formula & symmetry & system & theory & result & lab value \\
\hline
Sn6C5Ge & P3m1 & - & DFT-LDA & unit-cell parameter a 3.587 Å; unit-cell parameter c 18.49 Å; theoretical density 6.807 g/cm^3; average nearest-neighbor distance 2.205 Å; distance from carbon to the closest atom in its first coordination shell 2.167 Å; maximum distance from C to its first-shell neighbors 2.189 Å & - \\
monoclinic GaAl5N3P3 & No. 8 & (001) biaxial strain, ε = -1% & DFT (PBEsol) & unit-cell parameter a 12.42 Å; cell length b 3.443 Å; unit-cell parameter c 8.593 Å; theoretical density 3.212 g/cm^3; average nearest-neighbor distance 2.051 Å; distance from phosphorus to the closest atom in its first coordination shell 2.229 Å & - \\
rhombohedral GeTiN2 & No. 166 & under 15 GPa pressure & DFT (PBEsol) & unit-cell parameter a 2.848 Å; unit-cell parameter c 15.58 Å; theoretical density 6.762 g/cm^3; average nearest-neighbor distance 2.069 Å; average distance from the Ge site to its 6 nearest neighbors 2.043 Å & - \\
brookite (TiO2) & - & -0.5% [010] uniaxial strain & DFT (PBE) & unit-cell parameter a 5.188 Å; cell length b 9.218 Å; unit-cell parameter c 5.515 Å; theoretical density 4.023 g/cm^3; average nearest-neighbor distance 1.887 Å; distance from titanium to the closest atom in its first coordination shell 1.866 Å & TiO2 (Pbca): a = 5.138 Å (single crystal, 298 K, single-crystal X-ray diffraction, on the paper's own axes); unstrained TiO2 (brookite, Pbca): density 4170 kg/m³ \\
Pb6S3Se2Te & P4/mmm & - & DFT (PBE) & unit-cell parameter a 4.395 Å; unit-cell parameter c 18.36 Å; theoretical density 7.611 g/cm^3; average nearest-neighbor distance 3.033 Å & - \\
Ca8Fe3Rh2 & Pm-3m & - & DFT (PBE) & unit-cell parameter a 7.059 Å & - \\
rhombohedral TiSiC2 & No. 160 & -0.8% [11-20] uniaxial strain & DFT (PBEsol) & unit-cell parameter a 3.168 Å; unit-cell parameter c 16.01 Å; theoretical density 3.598 g/cm^3; average nearest-neighbor distance 1.925 Å; distance from carbon to the closest atom in its first coordination shell 1.900 Å; maximum distance from C to its first-shell neighbors 2.070 Å & - \\
trigonal HfTa2C3 & No. 164 & (0001) biaxial strain, ε = -3.6% & DFT (PBE) & unit-cell parameter a 3.090 Å; unit-cell parameter c 8.048 Å; theoretical density 14.39 g/cm^3; average nearest-neighbor distance 2.219 Å; distance from hafnium to the closest atom in its first coordination shell 2.273 Å; maximum distance from Hf to its first-shell neighbors 2.273 Å & - \\
orthorhombic PdSeS & No. 29 & (010) biaxial strain, ε = -1.5% & rev-vdW-DF2 & unit-cell parameter a 5.599 Å; cell length b 7.677 Å; unit-cell parameter c 5.686 Å; theoretical density 5.909 g/cm^3; average nearest-neighbor distance 2.293 Å; distance from sulfur to the closest atom in its first coordination shell 2.271 Å & - \\
orthorhombic FeNiB & No. 46 & +1.2% [010] uniaxial strain & DFT (PBEsol) & unit-cell parameter a 4.172 Å; cell length b 5.047 Å; unit-cell parameter c 4.939 Å; theoretical density 8.005 g/cm^3; average nearest-neighbor distance 2.110 Å; distance from iron to the closest atom in its first coordination shell 2.128 Å & - \\
orthorhombic Li4BaMgSi2 & No. 25 & - & DFT (PBEsol) & unit-cell parameter a 4.478 Å; cell length b 6.255 Å; unit-cell parameter c 5.842 Å; theoretical density 2.492 g/cm^3; average nearest-neighbor distance 2.698 Å; distance from magnesium to the closest atom in its first coordination shell 2.869 Å & - \\
orthorhombic Sb3InO4Se2 & No. 38 & under 8 GPa pressure & DFT (PBEsol) & unit-cell parameter a 5.142 Å; cell length b 5.146 Å; unit-cell parameter c 11.49 Å; theoretical density 7.666 g/cm^3; average nearest-neighbor distance 2.315 Å & - \\
hexagonal close-packed Rh & - & - & r2SCAN meta-GGA & unit-cell parameter a 2.707 Å; unit-cell parameter c 4.354 Å; theoretical density 12.37 g/cm^3; average nearest-neighbor distance 2.680 Å; distance from rhodium to the closest atom in its first coordination shell 2.680 Å; maximum distance from Rh to its first-shell neighbors 2.707 Å & Rh (fcc, Fm-3m): density 12420 kg/m³ \\
trigonal TiSn3S2Se6 & No. 156 & under 4.5 GPa pressure & PBE+D3(BJ) & unit-cell parameter a 3.666 Å; unit-cell parameter c 22.25 Å; theoretical density 6.039 g/cm^3; average nearest-neighbor distance 2.609 Å; distance from tin to the closest atom in its first coordination shell 2.573 Å; maximum distance from Sn to its first-shell neighbors 2.673 Å & - \\
monoclinic Ta2PdS6 & No. 12 & -1.5% [010] uniaxial strain & PBE+D3(BJ) & unit-cell parameter a 11.63 Å; cell length b 3.197 Å; unit-cell parameter c 9.863 Å; theoretical density 6.594 g/cm^3; average nearest-neighbor distance 2.398 Å; distance from tantalum to the closest atom in its first coordination shell 2.463 Å & Ta2PdS6 (C2/m): a = 11.787, b = 3.272, c = 9.971 Å (diffraction, on the paper's own axes) \\
hexagonal Ta2CrN3 & No. 189 & under 9 GPa pressure & DFT (PBEsol) & unit-cell parameter a 5.011 Å; unit-cell parameter c 2.854 Å; theoretical density 12.20 g/cm^3; average nearest-neighbor distance 1.962 Å; distance from chromium to the closest atom in its first coordination shell 1.881 Å; maximum distance from Cr to its first-shell neighbors 1.881 Å & - \\
orthorhombic Tl2ClI & No. 38 & (001) biaxial strain, ε = -0.8% & rev-vdW-DF2 & unit-cell parameter a 4.981 Å; cell length b 4.489 Å; unit-cell parameter c 12.55 Å; theoretical density 6.761 g/cm^3; average nearest-neighbor distance 3.142 Å; distance from iodine to the closest atom in its first coordination shell 3.294 Å & - \\
rhombohedral InGa2AlO6 & No. 146 & (0001) biaxial strain, ε = +1.2% & DFT (PBEsol) & unit-cell parameter a 5.139 Å; unit-cell parameter c 13.52 Å; theoretical density 6.078 g/cm^3; average nearest-neighbor distance 1.950 Å; distance from oxygen to the closest atom in its first coordination shell 1.930 Å; maximum distance from O to its first-shell neighbors 2.272 Å & - \\
rhombohedral Sc2Y2AlN5 & No. 160 & under 10 GPa pressure & DFT (PBEsol) & unit-cell parameter a 3.181 Å; unit-cell parameter c 38.70 Å; theoretical density 5.358 g/cm^3; average nearest-neighbor distance 2.217 Å; distance from scandium to the closest atom in its first coordination shell 2.217 Å; maximum distance from Sc to its first-shell neighbors 2.232 Å & - \\
B2 CoGa & Pm-3m & - & DFT (PBE) & unit-cell parameter a 2.883 Å; theoretical density 8.914 g/cm^3; average nearest-neighbor distance 2.497 Å & a = 2.882 Å (CsCl type) \\
orthorhombic La2Se2HI & No. 25 & (100) biaxial strain, ε = +1% & DFT (PBEsol) & unit-cell parameter a 3.990 Å; cell length b 4.138 Å; unit-cell parameter c 9.752 Å; theoretical density 5.813 g/cm^3; average nearest-neighbor distance 2.688 Å; distance from lanthanum to the closest atom in its first coordination shell 2.260 Å & - \\
hexagonal Ga3V3N8 & No. 174 & (0001) biaxial strain, ε = -1% & DFT (PBEsol) & unit-cell parameter a 8.056 Å; unit-cell parameter c 3.158 Å; theoretical density 4.434 g/cm^3; average nearest-neighbor distance 1.784 Å; distance from gallium to the closest atom in its first coordination shell 1.826 Å; maximum distance from Ga to its first-shell neighbors 1.975 Å & - \\
monoclinic HfZrTi2Si4 & No. 6 & (001) biaxial strain, ε = -0.5% & DFT (PBE) & unit-cell parameter a 5.137 Å; cell length b 3.700 Å; unit-cell parameter c 6.812 Å; theoretical density 6.129 g/cm^3; average nearest-neighbor distance 2.536 Å; distance from hafnium to the closest atom in its first coordination shell 2.657 Å & - \\
orthorhombic Gd6Ni2Ga & No. 71 & - & PBE+U & unit-cell parameter a 9.326 Å; cell length b 9.693 Å; unit-cell parameter c 10.18 Å & - \\
Ni4GeSi3 & R3 & +1.5% biaxial strain in the (0001) plane & DFT (PBEsol) & unit-cell parameter a 6.459 Å; unit-cell parameter c 7.772 Å; theoretical density 6.950 g/cm^3; average nearest-neighbor distance 2.369 Å; distance from silicon to the closest atom in its first coordination shell 2.361 Å; maximum distance from Si to its first-shell neighbors 2.820 Å & - \\
hexagonal AlBNP & No. 187 & - & PBE+D3(BJ) & unit-cell parameter a 3.157 Å; unit-cell parameter c 6.503 Å; theoretical density 2.449 g/cm^3; average nearest-neighbor distance 1.822 Å; distance from phosphorus to the closest atom in its first coordination shell 1.822 Å; maximum distance from P to its first-shell neighbors 1.822 Å & - \\
alpha-Ga2O3 & - & - & DFT (PBEsol) & unit-cell parameter a 5.006 Å; unit-cell parameter c 13.46 Å; theoretical density 6.394 g/cm^3; average nearest-neighbor distance 1.932 Å; smallest separation between any gallium atom and another atom 1.932 Å & a = 4.98, c = 13.43 Å (α), density 6.4762 g/cm³ (α (corundum type), 297 K, X-ray density) \\
MoReSe4 & - & freestanding sheet & DFT-LDA & unit-cell parameter a 3.163 Å; cell length b 5.616 Å; average nearest-neighbor distance 2.484 Å; separation of the outermost nuclei along the surface normal 3.567 Å; distance from selenium to the closest atom in its first coordination shell 2.465 Å; maximum distance from Se to its first-shell neighbors 2.556 Å & - \\
rhombohedral CdZn3O4 & No. 160 & (0001) biaxial strain, ε = +0.75% & DFT (PBEsol) & unit-cell parameter a 3.310 Å; unit-cell parameter c 32.73 Å; theoretical density 5.977 g/cm^3; average nearest-neighbor distance 1.989 Å; distance from oxygen to the closest atom in its first coordination shell 1.943 Å; maximum distance from O to its first-shell neighbors 2.201 Å & - \\
trigonal Mg2SiO4 & No. 164 & +1% [0001] uniaxial strain & DFT (PBEsol) & unit-cell parameter a 5.933 Å; unit-cell parameter c 4.838 Å; theoretical density 3.168 g/cm^3; average nearest-neighbor distance 1.778 Å; distance from silicon to the closest atom in its first coordination shell 1.629 Å; maximum distance from Si to its first-shell neighbors 1.665 Å & unstrained Mg2SiO4 (forsterite, Pnma): density 3.224 g/cm³ (single crystal, 298 K) \\
rhombohedral GaAl3O6 & No. 148 & - & r2SCAN meta-GGA & unit-cell parameter a 4.871 Å; unit-cell parameter c 13.51 Å; theoretical density 4.425 g/cm^3; average nearest-neighbor distance 1.858 Å & - \\
tetragonal Ge3Sn & No. 115 & +1.2% [110] uniaxial strain & DFT (PBE) & unit-cell parameter a 4.250 Å; unit-cell parameter c 5.987 Å; theoretical density 5.170 g/cm^3; average nearest-neighbor distance 2.571 Å; distance from germanium to the closest atom in its first coordination shell 2.543 Å; maximum distance from Ge to its first-shell neighbors 2.658 Å & - \\